[MS2] NbC [P6_3/mmc]: calculated bandgap energy = 0.00 eV; vs experiment: NbC (NaCl type, Fm-3m): band gap 0 eV (a metal, no gap)
[r2SCAN] TiSn3S4Se4 [C2/m], +3% (010) biaxial strain, out-of-plane dimension fixed: E_strained − E_unstrained = 12.47 meV per atom, avg. in-plane stress (+ = tension) = 2.637 GPa
[PBE] ordered PbSe0.5Te0.5 [P3m1] (remark: without LO-TO splitting): maximum zone-center phonon frequency (no LO-TO splitting) = 114 1/cm
[PBE] HfTa3C4 [Pm-3m], +2% equibiaxial strain in (111): N(E) within ~0.2 eV of EF = 0.292 states/eV per atom, E_strained − E_unstrained = 16.25 meV per atom, avg. in-plane stress (+ = tension) = 11.16 GPa
[MACE-MPA-0 (machine-learned potential)] InGaO3 [R3c]: volume per atom = 11.4 Å3/atom; vs experiment: InGaO3 (P63/mmc): volume 11.42 Å³/atom (diffraction)
[PBEsol] monoclinic WO3 [P21/c]: min. NN distance for W = 1.789 Å
[PBEsol] MgZnGe2O6 [R3], +4.5% equibiaxial strain in (0001): perpendicular strain ε⊥ along the (0001) normal = -2.740 %
[PBE] HfSiO4 [R-3m], +1.5% (0001) biaxial strain, out-of-plane dimension fixed: E_strained − E_unstrained = 7.260 meV per atom, avg. in-plane stress (+ = tension) = 3.455 GPa
[r2SCAN] HfTa2WC4 [R3m], -2% equibiaxial strain in (0001): unit-cell parameter a = 3.099 Å, cell length c = 62.96 Å, density ρ = 14.69 g/cm³, mean nearest-neighbor separation = 2.206 Å, shortest C–neighbor distance in the first coordination shell = 2.176 Å, distance from C to its farthest first-shell neighbor = 2.261 Å
[r2SCAN] Be4TeO7 [F-43m]: E_form = -2.41 eV atom⁻¹
[SevenNet-0 (machine-learned potential)] CuInAl [F-43m]: frequency of the lowest Γ-point optical mode (negative values denote imaginary frequencies) = 157.5 1/cm
[WC] Zr10SiAsSb6 [P-31m]: N(E) within ~0.4 eV of EF = 0.494 states/eV per atom
[HSE03] Sn2ZrTiO6 [Pmm2], uniaxial [001] strain of +3%: calculated lowest direct band-gap energy E_dir = 2.687 eV
[PBE+D3(BJ)] W3ReS8 [Pmm2], uniaxial [001] strain of +2.4%: distance from S to its farthest first-shell neighbor = 2.461 Å, average transverse strain = -0.399 %
[PBE0@PBE] Sn3S4Se2, nanosheet (remark: doubtful): EA = 4.51 eV
[MACE-MPA-0 (machine-learned potential)] AgCo [P-6m2]: GH = 47.20 GPa, modulus of elasticity (Hill average) = 126.8 GPa, elastic stiffness coefficient c11 = 240.3 GPa, elastic stiffness coefficient c12 = 145.4 GPa, elastic stiffness coefficient c13 = 67.63 GPa, elastic stiffness coefficient c33 = 197.4 GPa
[MACE-MPA-0 (machine-learned potential)] wurtzite GaAs [P63mc], +2.4% uniaxial strain along [0001]: volume per atom = 24.1 Å3/atom; vs experiment: unstrained GaAs (F-43m): volume 22.59 Å³/atom (diffraction)
[PBE+D3(BJ)] 1T-HfS2 [P-3m1], -3% (0001) biaxial strain, out-of-plane dimension fixed (remark: without LO-TO splitting): maximum zone-center phonon frequency (no LO-TO splitting) = 352 1/cm; vs experiment: unstrained HfS2 (P-3m1): highest zone-centre phonon 336 cm⁻¹ (single crystal, Raman scattering)
[SevenNet-l3i5 (machine-learned potential)] ordered Mg0.25Zn0.75Se [R-3m] (remark: without LO-TO splitting): maximum zone-center phonon frequency (no LO-TO splitting) = 241 1/cm
[PET-MAD-S 1.6 (machine-learned potential)] BaTiTe3 [P63/mmc], -1% biaxial strain in the (0001) plane: volume per atom = 31.5 Å3/atom
[PBEsol] TiSiC2 [P6_3mc]: volume per atom = 11.6 Å3/atom
[PBE] GePb3 [P-4m2], under 2 GPa: volume per atom = 36.3 Å3/atom
[PBEsol] Zn4Se3S [Pm-3m] (remark: without LO-TO splitting): maximum zone-center phonon frequency (no LO-TO splitting) = 188 1/cm
[LDA] RuCoIr2Si8 [P2/m]: N(E) within ~0.4 eV of EF = 0.408 states/eV per atom